formula; space group; system; theory; remark; result; experimental value
AgNaH2O2; P21212; +3% strain along [100], no Poisson relaxation; PBEsol; -; electron effective mass 1.71 m₀; -
Nb2Ti2ZrN5; R3m; [0001]–[1-100] shear strain: +1.5%; PBEsol; -; near-Fermi-level density of states (DOS, window half-width ≈ 0.2 eV) 0.389 states/eV per atom; -
TiHfO4; C2/m; (010) in-plane biaxial strain of +1%; PBE; -; "lattice parameter a 11.10 Å; b-axis lattice constant 3.926 Å; lattice parameter c 7.800 Å; mass density 6.056 g/cm^3; ⟨dNN⟩ 1.964 Å; distance from oxygen to the closest atom in its first coordination shell 1.887 Å"; unstrained TiHfO4 (Pbcn): density = 7.21 g/cm³
WMoO6; Cmm2; -1% uniaxial strain along [100]; PBE; -; "strain energy per atom 0.679 meV atom⁻¹; σ (uniaxial, tension positive) -1.472 GPa"; -
CsCl-type CsAu; Pm-3m; -; PBE; -; volume per atom 41.8 Å³ per atom; volume = 38.60 Å³/atom (293 K, diffraction)
Co2NiRu; R3m; -; PBE; -; "near-Fermi-level density of states (DOS, window half-width ≈ 0.2 eV) 1.402 states/eV per atom; mean magnitude of the group velocity on the Fermi surface 2.729 10⁵ m/s; spin polarization near the Fermi level -35.07 %; largest atomic spin magnetic moment 1.712 Bohr magnetons"; -
Pb2Zn3S4Se; R3m; -; PBEsol; -; electron effective mass 0.58 m₀; -
8H-SiC; P63mc; started as P63mc (form 1); non-SCC DFTB (tight binding); -; volume per atom 10.5 Å³ per atom; volume = 10.34 Å³/atom (8-layer polytype, diffraction)
HgGeN2; P-6m2; -; vdW-DF; -; wavenumber of the lowest-lying optical phonon at the Brillouin zone centre (negative if imaginary) -97.25 cm^-1; -
ZrHf2GeO8; Pmm2; -; PET-OMat-S (machine-learned potential); -; volume per atom 11.2 Å³ per atom; -
SiZr2TiO8; Pmm2; -; MACE-MPA-0 (machine-learned potential); without LO-TO splitting; highest Γ-point phonon frequency 859 cm^-1; -
Cd3MgTe4; Cm; (010) biaxial strain, ε∥ = +2.4%, ε⊥ = 0; HSE06@PBE; -; calculated band gap 1.64 eV; -
Ti3SnO8; P3m1; -; HSEsol; -; calculated Eg (direct) 4.954 eV; -
Zn8S4Te3Se; P3m1; -; PET-OMat-S (machine-learned potential); -; formation energy per atom -0.61 eV atom⁻¹; -
ferroelectric CsH2PO4; -; (001) biaxial strain, ε∥ = -2.4%, ε⊥ = 0; HSE06; -; calculated band gap 7.41 eV; -
Ga7AlN8; Cm; -; PBE; -; calculated Eg (direct) 1.985 eV; -
Al2Ga2Sb3As; R3m; (11-20) biaxial strain, ε∥ = +1%, ε⊥ = 0; PBE; doubtful: the gap is so narrow that the bands may be crossed or inverted; calculated band gap 0.03 eV; -
hcp Hf; -; (10-10) in-plane biaxial strain of +0.75%; PET-OMAD-S (machine-learned potential); -; volume per atom 21.9 Å³ per atom; unstrained Hf (P63/mmc): volume = 22.38 Å³/atom (diffraction)
BaFe2P2I2; Immm; -; PBEsol; -; "lattice parameter a 5.091 Å; b-axis lattice constant 7.093 Å; lattice parameter c 9.997 Å; mass density 5.196 g/cm^3; ⟨dNN⟩ 2.386 Å; distance from phosphorus to the closest atom in its first coordination shell 2.091 Å"; -
Ti2Ta2NbIr5; P4/mmm; -; r2SCAN; doubtful: it includes the strain energy of another functional's geometry; formation energy per atom -0.75 eV atom⁻¹; -
Ga6In2Se5S3; P3m1; (0001) in-plane biaxial strain of -1.5%; revPBE+D3; -; calculated Eg (direct) 1.100 eV; -
Ge2Si; I-4m2; +2% biaxial strain in the (110) plane, other dimensions held; GLLB-SC; -; calculated Eg (direct) 0.801 eV; -
hexagonal MnNiGe; P63/mmc; -3% biaxial strain in the (0001) plane; PBE; -; "lattice parameter a 3.962 Å; lattice parameter c 5.356 Å; mass density 8.495 g/cm^3; ⟨dNN⟩ 2.409 Å; distance from germanium to the closest atom in its first coordination shell 2.288 Å; distance from Ge to its farthest first-shell neighbor 2.678 Å"; unstrained MnNiGe (MnNiGe type, hexagonal, P63/mmc): a = 4.066, c = 5.391 Å
MoGaAs; I4mm; -; r2SCAN; -; "near-Fermi-level density of states (DOS, window half-width ≈ 0.2 eV) 0.165 states/eV per atom; mean magnitude of the group velocity on the Fermi surface 3.689 10⁵ m/s"; -